1. EuAuSb (space group P6_3/mmc): DFT-LDA formation energy -0.91 eV atom⁻¹
2. chalcopyrite TlCuSe2: vdW-DF-cx formation energy -0.17 eV atom⁻¹; vs measured: formation enthalpy = -97.22 kJ/mol, or -0.2519 eV/atom (298 K, EMF with liquid electrolyte)
3. tetragonal lead titanate (space group P4mm), r2SCAN-optimized structure: r2SCAN0 calculated Eg (direct) 5.01 eV
4. c-boron phosphide: DFT (PBE) ε∞ 9.16; vs measured: electronic permittivity = 8.2 (zinc-blende)
5. antimony selenoiodide (space group Pnma): DFT (PBE) (remark: the highest of several in any direction) long-wavelength LO phonon frequency ωLO 213 cm-1
6. zircon-type erbium orthovanadate: HSE06+D3 (remark: 4f levels left out) calculated Eg (direct) 4.60 eV
7. scheelite-type BaWO4 (space group I41/a): rVV10, under hydrostatic pressure incompressibility 65 GPa; vs measured: bulk modulus = 57 GPa (scheelite, powder x-ray diffraction under pressure)
8. delafossite palladium cobaltate (space group R-3m): revPBE incompressibility 187 GPa; vs measured: bulk modulus = 224 GPa (delafossite, 3rd-order Birch-Murnaghan fit, high-pressure XRD)